Q: What does r2SCAN give for Na₂TiMoO₆ (R3)?
A: The V/N is 11 A^3/atom.

Q: What does PBE give for LiPbF₃ (Imma)?
A: The V/N is 13 A^3/atom.

Task: estimate the r2SCAN result for Cs₃₄Sr₇S₂₄ (P1).
Answer: V/N 42 A^3/atom

Task: estimate the r2SCAN result for Zr₃CoZn₂ (P4/mmm).
Answer: V/N 18 A^3/atom

Q: What does r2SCAN give for Li2EuYO4 (P21)?
A: The V/N is 13 A^3/atom.

Task: estimate the r²SCAN+rVV10 result for Tl₂ThCl₆ (C2/c).
Answer: V/N 27 A^3/atom

Task: estimate the r²SCAN+rVV10 result for Rb2Ba2O3 (C2/m).
Answer: V/N 25 A^3/atom

Task: estimate the PBE result for Mn₂Co₂C (P4/mmm).
Answer: V/N 11 A^3/atom

Q: What does r²SCAN+U give for Ni₂B₆O₁₁ (P3₁21)?
A: The V/N is 8 A^3/atom.

Q: What does r2SCAN give for ScBe2Si2 (I4/mmm)?
A: The V/N is 14 A^3/atom.

Q: What does r²SCAN+D4 give for La2GeICl (R3m)?
A: The V/N is 34 A^3/atom.

Task: estimate the r²SCAN+rVV10 result for KMgScSe₃ (R3m).
Answer: V/N 26 A^3/atom

Q: What does r2SCAN give for TlCl (Cmcm)?
A: The V/N is 31 A^3/atom.
Experimentally, TlCl (Pm-3m) has a volume of 29.68 Å³/atom (diffraction).

Task: estimate the HSE06 result for TlBiHgF6 (P-6).
Answer: V/N 15 A^3/atom

Q: What does r2SCAN give for Hf₆IrAs₂ (P6̄2m)?
A: The V/N is 19 A^3/atom.

Task: estimate the r2SCAN result for Ag₂NiO₂ (P3̄m1).
Answer: V/N 12 A^3/atom
In experiments on Ag2NiO2 (R-3m), the volume is 11.82 Å³/atom (diffraction).

Q: What does r2SCAN give for Tc₃N₂ (P3m1)?
A: The V/N is 11 A^3/atom.

Task: estimate the r2SCAN result for K₃(B₁₂H₁₂)I (R3̄m).
Answer: V/N 12 A^3/atom
In the lab, it shows a volume of 12.19 Å³/atom (diffraction).

Task: estimate the r²SCAN+rVV10 result for CaSe·2H₂O (P4mm).
Answer: V/N 11 A^3/atom

Q: What does r²SCAN+rVV10 give for UO₂(OH)₂·H₂O (P2₁/m)?
A: The V/N is 11 A^3/atom.

Task: estimate the r2SCAN result for Ta10W5Re3Sn2 (R-3m).
Answer: V/N 17 A^3/atom

Task: estimate the r2SCAN result for KNaNbOF5 (Pna21).
Answer: V/N 16 A^3/atom
Experiment gives it a volume of 15.75 Å³/atom (153 K, diffraction).

Q: What does HSEsol give for Rb₂SiP₂ (Ibam)?
A: The V/N is 29 A^3/atom.

Task: estimate the r2SCAN result for Ca3Ir(CN)3 (P63/m).
Answer: V/N 16 A^3/atom